Computed values

* Sn2WO3F4 (space group P-1), no spin: r2SCAN+rVV10 volume 17.3 Å³/atom
* HgHfS2 (space group R-3m, no. 166): r2SCAN+rVV10 volume 24.4 Å³/atom
* BaPdP2 (space group Cmcm, no. 63): PBE volume 26.8 Å³/atom
* IrTeBr (space group F-43m, no. 216): optB86b-vdW volume 27.4 Å³/atom
* CsFePd3As2 (space group I4/mmm, no. 139): r2SCAN volume 21.9 Å³/atom
* TaAuZn (space group F-43m): r2SCAN volume 18.6 Å³/atom
* SrCu2In3 (space group P6/mmm): r2SCAN volume 21.9 Å³/atom
* SrFe2N3 (space group P2_1/c, no. 14): r2SCAN volume 15.0 Å³/atom
* Rb2Pt (space group Fm-3m, no. 225): r2SCAN volume 40.4 Å³/atom
* Mg3SbAs (space group C2/m, no. 12): HSE06+D3 volume 24.7 Å³/atom
* SrFe2Si2 (space group I4/mmm, no. 139): PBEsol volume 16.3 Å³/atom
* WMo2Si6 (space group C222, no. 21): r2SCAN volume 13.3 Å³/atom
* K2HgSnTe4 (space group I-42m, no. 121): r2SCAN volume 35.1 Å³/atom
* Lu3H2Te3F (space group P-6m2, no. 187): r2SCAN+rVV10 volume 18.7 Å³/atom
* orthorhombic perovskite CuSeO3: r2SCAN+rVV10 volume 11.4 Å³/atom [measured: CuSeO3 (P-1): volume = 13.20 Å³/atom (diffraction)]
* NaV2Br2Cl4 (space group Pnn2, no. 34): r2SCAN volume 23.3 Å³/atom